Calculated properties

| Crystal | Symmetry | Case | Method | Result | experiment |
|---|---|---|---|---|---|
| (0 0 1) monoclinic GeSiN₂O surface | P2₁ | film thickness 14.4 Å | PBE | electron affinity 3.69 eV | - |
| ZrSi2 | Cmcm | neutral Si vacancy (next to 4 Si and 4 Zr), 30-atom cell | PBEsol | D(E) averaged from about 0.4 eV below to about 0.4 eV above E_F 0.256 states/eV per atom | - |
| rhombohedral GST-124 | R3m | - | rev-vdW-DF2 | mean atomic volume 31.2 Å^3/atom | - |
| triclinic Co₃NiSi₈ | P1̄ | As incorporated on the Si sublattice (As_Si) (next to 2 Co and 2 Ni), substituted fraction x = 1/24 | PBEsol | D(E) averaged from about 0.4 eV below to about 0.4 eV above E_F 0.251 states/eV per atom | - |
| (1 1 0) t-lanthanum orthovanadate surface | - | film thickness 10.5 Å | HSE06 | computed bandgap 4.37 eV | bulk LaVO4 (monoclinic monazite, P21/c): band gap = 3.4 eV (powder, 300 K, diffuse reflectance) |
| (1 1 0) tetragonal RuCoSi₂ surface | P4/mmm | film thickness 6.1 Å | PBEsol | workfunction 4.96 eV | - |
| rhombohedral BiSbI₆ | R3 | 2D form, thickness 1 layer | PBEsol+D3 | computed bandgap 2.29 eV | - |
| ScInN2 | Cm | - | PBEsol | a 14.10 Å; b lattice parameter 3.234 Å; lattice parameter c 6.441 Å; ρ_calc 6.544 g/cc; mean distance to the closest neighbouring atom 2.246 Å; lattice angle β of the conventional cell 103.2 deg | - |